Calculated properties

| Crystal | Symmetry | Case | Functional | Remark | Result | measured |
|---|---|---|---|---|---|---|
| Sn$_2$Au$_3$Sb | - | (110) surface slab, approximately 13 Å thick, indexed in the unit cell of the ordered structure | MS-B86bl | - | calculated energy band gap 0.00 eV | - |
| monoclinic Mo$_2$Zn$_3$O$_9$ | P2$_1$/m, #11 | Bi substituting for Zn (site 2 of 3), 1 in every 6 substituted | LDA | - | net spin magnetic moment per cell 1 Bohr magnetons | - |
| monoclinic Tl$_3$Cs$_2$Cl$_5$ | C2/m, #12 | (010) face, thickness t = 6.8 Å | HSE06 | - | average distance from each atom to its closest neighbor 3.075 angstrom; geometric slab thickness excluding atomic radii 5.318 angstrom; shortest nearest-neighbor distance 2.862 angstrom | - |
| In2PAs | Pmn21 | (010) surface, 17.0 Å film | MGGAC | - | CBM depth below vacuum 3.94 eV | - |
| orthorhombic SnZnSiO$_5$ | Amm2, #38 | neutral Zn-on-Sn antisite defect, periodic cell with 48 atoms | r2SCAN | - | calculated largest E$_g$ near the Fermi energy 1.649 eV; calculated electronic gap between occupied and empty levels 0.000 eV | - |
| trigonal MoHfCN | P31m, #157 | Cr substituting for Mo (6-fold site), doped with 16.7% chromium | HSE06 | - | density of states within about 0.4 eV of the Fermi energy 0.315 states/eV per atom | - |
| CsBaIrH6 | F-43m | - | WC | - | calculated min. direct gap 2.956 eV | - |
| InAlB4N6 | P3m1 | Zn substituting for Al, 1 in 4 | PBEsol | - | substitution energy 2.80 eV | - |
| rhombohedral Rh$_3$Y$_2$Ge | R-3m, #166 | - | WC | - | density of states within about 0.4 eV of the Fermi energy 0.534 states/eV per atom | - |
| triclinic In$_7$PAsSb$_5$ | P1, #1 | neutral Sb vacancy (site 3 of 5), periodic cell with 28 atoms | HSE06 | - | calculated largest E$_g$ near the Fermi energy 0.237 eV; calculated electronic gap between occupied and empty levels 0.000 eV | - |
| ZrIrSn | P-62c | Cd substituting for Sn, 1 in 12 | r2SCAN+SOC | - | density of states within about 0.4 eV of the Fermi energy 0.378 states/eV per atom | - |
| tetragonal SnInZn$_2$Ba | P4/nmm, #129 | (100) face, thickness t = 7.0 Å | HSE06 | - | WF 3.45 eV | - |
| tetragonal TaTiScO$_6$ | P4$_2$nm, #102 | - | SevenNet-0+D3(BJ) (machine-learned potential) | - | formation energy from the elements -3.20 eV/atom | - |
| Nb3MoRu2 | P4/mmm | (110) surface, 6.7 Å film | r2SCAN | - | WF 4.53 eV | - |
| monoclinic potassium lutetium tungstate (KLuW$_2$O$_8$) | C2/c, #15 | neutral Lu self-interstitial, supercell size: 48 atoms, reference: pure elements | optB88-vdW | doubtful: it includes the strain energy of another functional's geometry | ΔE$_f$ 0.49 eV | - |
| Ir2Sn3 | C2/c | (110) surface, 10.3 Å film | r2SCAN | - | density of states within about 0.2 eV of the Fermi energy 0.442 states/eV per atom | - |
| 2H-WSe2 | P63/mmc | Cr substituting for W, 1 in 8 | r2SCAN | doubtful: it includes the strain energy of another functional's geometry | substitution energy 0.74 eV | - |
| Ru$_2$LaB$_2$ | - | (010) surface slab, thickness of about 9 Å, with substitution of the outermost La by Y | PBEsol | - | density of states within about 0.2 eV of the Fermi energy 0.597 states/eV per atom | - |
| trigonal MgAs$_2$O$_6$ | P-31m, #162 | - | HSE06 | - | calculated largest E$_g$ near the Fermi energy 5.215 eV; calculated electronic gap between occupied and empty levels 5.215 eV | - |
| monoclinic GeSi$_2$ | P2$_1$/m, #11 | (100) face, d$_{slab}$ = 11.0 Å, hydrogen termination | HISS | - | IP 5.49 eV | - |
| cubic ZnPtHfMg | F-43m, #216 | neutral N at an interstitial site, periodic cell with 32 atoms | PBEsol | - | density of states within about 0.4 eV of the Fermi energy 0.354 states/eV per atom | - |
| trigonal BiHgCsF$_6$ | P312, #149 | - | HSE06 | - | calculated largest E$_g$ near the Fermi energy 4.929 eV; calculated electronic gap between occupied and empty levels 4.929 eV | - |
| tetragonal Al$_2$CuTi | P4/mmm, #123 | - | mTASK | doubtful: the average over energy may be far from the value at the Fermi level itself, and can even change the other way | density of states within about 0.4 eV of the Fermi energy 0.405 states/eV per atom | - |
| monoclinic Ni$_4$Pt$_3$Co$_2$Fe$_3$ | Pm, #6 | neutral Co vacancy (next to 4 Fe, 5 Ni and 3 Pt), supercell size: 24 atoms, reference: pure elements | r2SCAN | doubtful: it includes the strain energy of another functional's geometry | ΔE$_f$ 1.52 eV | - |
| cubic IrBaGe | P2$_1$3, #198 | - | r2SCAN+D3(BJ)-ATM | - | mean atomic volume 25.4 Å³/atom | - |
| tetragonal PtIr | I4$_1$/amd, #141 | (001) face, thickness t = 3.9 Å | PET-MAD-S 1.6 (machine-learned potential) | - | E$_{surf}$ 2.55 J m⁻² | - |
| GeP | P-3m1 | - | LDA | - | calculated energy band gap 0.00 eV | GeP (C2/m): band gap = 0.9 eV |
| rhombohedral Sn$_4$Rh$_3$ | R-3m, #166 | - | PBEsol | without LO-TO splitting | highest Γ-point phonon frequency 202 1/cm | - |
| rhombohedral ZnNi$_2$Co | R-3m, #166 | - | vdW-DF2 | - | magnetization M 0.52 μB per atom | - |
| HfTiMoNi | P4mm | neutral Ni vacancy, 32-atom cell, from the pure elements | r2SCAN | - | ΔE$_f$ 1.92 eV | - |
| trigonal Al$_3$InAs$_4$ | P3m1, #156 | (11-20) face, thickness t = 4.1 Å | HSE06 | - | E$_{surf}$ 0.54 J m⁻² | - |
| tetragonal Rh$_4$Ir | I4/m, #87 | - | r2SCAN | - | formation energy from the elements -0.01 eV/atom | - |